Calculated properties

SnGeTeS3 (P1, triclinic) | r2SCAN | hole conductivity effective mass (directional harmonic mean) 0.950 m_0 | mixing enthalpy with respect to I-4 SnGeS4 and I-4 SnGeTe4 14.62 meV per atom
BiSbSe2Te (R3m, rhombohedral), substitutional Ti impurity at the Sb site, Ti doping level: 25% | HSEsol (remark: doubtful) | computed largest spacing between adjacent energy levels near the Fermi level 0.494 eV; vs observed: undoped BiSbSe2Te (tetradymite solid solution, R-3m): band gap 0.3 eV (77 K, scanning tunneling spectroscopy)
Sb4Te3 (R-3m, rhombohedral) | HSE12s (remark: doubtful: the k-points may have missed a band edge, or a crossing of bands) | computed E_gap (HOMO-LUMO) 0.044 eV
ordered Ta3W0.5Mo0.5 (I4/mmm, tetragonal), neutral Mo antisite on the W site, 32 atoms/cell | r2SCAN | mean radial displacement of the defect's first coordination shell (positive outward) -0.006 Å | displacement d_max of the most displaced host atom 0.014 Å
Co4ZnGa3 (P4/mmm, tetragonal) | PBEsol | a-axis lattice constant 2.837 Å | lattice parameter c 11.33 Å
Ba2SrTaO6 (010) (C2/m, monoclinic), 12.1 Å thick film | HISS | computed band-gap energy 0.00 eV
Fe6Co (R-3m, rhombohedral) | PBEsol | total magnetic moment per atom 2.23 μB per atom
Y3ScPt12 (P4/mmm) | r2SCAN | a-axis lattice constant 4.073 Å | lattice parameter c 16.27 Å
TaMo3ReS10, 2D sheet | optB88-vdW | ionization energy 5.54 eV
uranium diarsenide (100) (P4/nmm, tetragonal), 3.9 Å thick film | PBEsol | conduction band minimum below the vacuum level 4.94 eV
ScAuIn (11-20) (P-6m2, hexagonal), 9.3 Å thick film | r2SCAN | γ_surf 1.23 J m⁻²
WMoS3Te (R3m, rhombohedral), neutral Te-site vacancy, 54 atoms/cell | LDA | computed largest spacing between adjacent energy levels near the Fermi level 0.345 eV | computed E_gap (HOMO-LUMO) 0.345 eV
RhNi4Al5 (110) (P4/mmm, tetragonal), 4.1 Å thick film | r²SCAN+rVV10 | near-Fermi-level density of states (DOS, window half-width ≈ 0.2 eV) 0.676 states/eV per atom
ordered PtSe1.5Te0.5 (P2/m, monoclinic), 2D sheet, 2-layer stack | r2SCAN | work function Φ 4.98 eV
Cs2HgF4 (001) (I4/mmm, tetragonal), 21.4 Å thick film | PBEsol | γ_surf 0.14 J m⁻²
OsCl4 (Cmmm), Sb substituting for Os, 1 in 6 | r²SCAN+D3(BJ) | a-axis lattice constant 8.068 Å | unit cell dimension b 8.326 Å | lattice parameter c 3.635 Å | avg. dopant–NN distance (6 neighbors) 2.571 Å | volume change per atom 3.088 %
Ca2PdCuAl4 (Amm2), neutral Pd vacancy, 32-atom cell | rev-vdW-DF2 | near-Fermi-level density of states (DOS, window half-width ≈ 0.4 eV) 0.403 states/eV per atom
PdNi2B (Cmcm), (001) surface, 6.6 Å film | optB88-vdW | work function Φ 4.10 eV
potassium tetraoxorhenate(VII) (I41/a, tetragonal), neutral K-site vacancy, 24 atoms/cell | rMS-RPBEl | computed largest spacing between adjacent energy levels near the Fermi level 4.160 eV | computed E_gap (HOMO-LUMO) 0.000 eV
CaIrNiP2 (I-4m2, tetragonal) | LDA | near-Fermi-level density of states (DOS, window half-width ≈ 0.4 eV) 0.612 states/eV per atom
full-Heusler NbNi2Ga, substitutional Ta impurity at the Nb site, 1 in every 8 substituted | r2SCAN | a-axis lattice constant 5.931 Å | avg. dopant–NN distance (8 neighbors) 2.553 Å | volume change per atom -0.028 %
Pb3SnS3Se (R3m, rhombohedral) | PBEsol | bulk modulus 58 GPa
Mg2HgZn2Se5 (I-4m2, tetragonal), substitutional I impurity at the Se site (next to 4 Mg), 1 in every 25 substituted | N12 (remark: doubtful: it includes the strain energy of another functional's geometry) | substitutional energy 1.63 eV
BiGaO3 (P21/c, monoclinic), substitutional Zn impurity at the Ga site, 1 in every 8 substituted | r²SCAN+D3(BJ) | computed largest spacing between adjacent energy levels near the Fermi level 2.976 eV | computed E_gap (HOMO-LUMO) 0.576 eV
VSnS4 (P2/c) | rVV10 | near-Fermi-level density of states (DOS, window half-width ≈ 0.4 eV) 0.421 states/eV per atom | maximum spin magnetic moment on a single atom 0.918 μB
KRbSn2O3 (R-3m, rhombohedral) | HSE06 | computed band-gap energy 1.75 eV
Ti5Ru6Al (Immm, orthorhombic), neutral Ru-site vacancy (next to 1 Al and 7 Ti), vs. pure elements, 24 atoms/cell | HSE06 (remark: doubtful: it includes the strain energy of another functional's geometry) | defect formation enthalpy ΔHf 4.04 eV
K4Mg4As2BiSb (I4mm) | r²SCAN+SOC | mixing enthalpy with respect to P4mm K2Mg2AsBi and P4mm K2Mg2AsSb 0.478 meV per atom
Zn3Si2GeP6 (C2) | HSE06 | computed band-gap energy 1.35 eV
SrCu2O3 (Pmmn), Ca substituting for Sr, 1 in 8 | PBEsol | near-Fermi-level density of states (DOS, window half-width ≈ 0.4 eV) 0.301 states/eV per atom
dirhodium trisulfide (010) (Pbcn, orthorhombic), 8.9 Å thick film | HSE06 | conduction band minimum below the vacuum level 5.47 eV
KScS2 (R-3m, rhombohedral), substitutional As impurity at the S site, 1 in every 14 substituted | r²SCAN+D3(BJ)-ATM | substitutional energy 3.64 eV